First-principles data

wurtzite-derived magnesium germanium nitride by PBEsol => net magnetization 0.0 μ_B/atom
orthorhombic platinum monosilicide by r2SCAN => average volume per atom 15 Å³/atom [experiment: volume 14.95 Å³/atom (diffraction)]